Simulation summary

| compound | space group | case | method | remark | result | measured |
|---|---|---|---|---|---|---|
| monoclinic ordered Cd$_{0.5}$Zn$_{0.5}$MoO$_4$ | P2 | - | LDA | doubtful | hole mass (harmonic mean over directions) 1.634 m_e | - |
| Co3Fe | Pm-3m | (111) surface, 4.0 Å film | LDA | - | density of states within about 0.2 eV of the Fermi level 1.028 states/eV per atom; spin polarisation near the Fermi level -48.02 %; largest spin moment on one atom 2.515 μB | - |
| α-potassium borohydride | F$\bar{4}$3m | - | PET-MAD-S 1.6 (machine-learned potential) | - | volume 12.0 Å³ per atom | KBH4 (P42/nmc): volume 12.01 Å³/atom (diffraction) |
| TeS3 | Im-3m | (111) surface, 9.6 Å film | rSCAN | doubtful: it includes the strain energy of another functional's geometry | surface energy -0.26 J/m² | - |
| (11$\bar{2}$0) rhombohedral PbCdSSe surface | R3m | 6.3 Å thick layer | PBE0@PBE | - | theoretical band gap 3.06 eV | - |
| HfTi3Si4 | Pm | neutral Si interstitial, 32-atom cell, from the pure elements | PET-OMAD-S (machine-learned potential) | - | formation energy 3.39 eV | - |
| (110) cubic MnPtSb surface | F$\bar{4}$3m | 6.5 Å thick layer | GGA-PBEsol | - | net magnetic moment 1.34 μB per atom | - |
| (001) PdF2-type magnesium fluoride surface | - | 5.0 Å thick layer | PBE0@PBE | - | electron affinity 1.90 eV | - |
| (11$\bar{2}$0) hexagonal Mo$_3$CrN$_4$ surface | P$\bar{6}$m2 | 4.2 Å thick layer | GGA-PBEsol | doubtful | mean distance to the nearest neighbour 2.003 Å; distance between the film's outermost nuclei 2.729 Å; shortest distance between two atoms 1.882 Å | - |
| diaboleite (H$_4$Pb$_2$CuO$_4$Cl$_2$) | - | V$_{Pb}^{0}$ defect, relative to the pure elements, supercell of 26 atoms | SevenNet-0 (machine-learned potential) | - | formation energy 3.76 eV | - |
| (010) monoclinic ordered In$_{0.25}$Al$_{0.75}$As surface | Cm | 10.2 Å thick layer | PBEsol+D3(BJ) | doubtful: it includes the strain energy of another functional's geometry | surface energy 0.98 J/m² | - |
| Bi$_4$Sb$_2$Te$_7$S$_2$ | - | two-dimensional (2D) nanosheet | GGA-PBEsol | - | formation energy -0.18 eV per atom | - |
| K5SnAs3 | P21/c | neutral Sn interstitial, 36-atom cell, from the pure elements | GGA-PBEsol | - | formation energy 1.26 eV | - |
| trigonal SnGe$_2$SeTe$_2$ | P3m1 | Sn$_{Ge}^{0}$ defect (6-fold site), relative to the pure elements, supercell of 24 atoms | RPBE | doubtful: it includes the strain energy of another functional's geometry | formation energy -0.14 eV | - |
| ordered Ta$_{0.5}$Nb$_{0.5}$Se$_{0.25}$S$_{0.75}$Te | - | two-dimensional (2D) nanosheet | PBE+rVV10L | doubtful: it includes the strain energy of another functional's geometry | energy of mixing from TaNbSe2Te2 and TaNbS2Te2 as such sheets -0.888 meV/atom | - |
| zinc-blende GaP | F-43m | As substituting for P, 1 in 16 | PBE0@PBE | - | theoretical widest gap near the Fermi level 2.810 eV; theoretical gap between filled and empty levels 2.810 eV | undoped GaP (zinc blende, F-43m): band gap 2.26 eV (indirect) |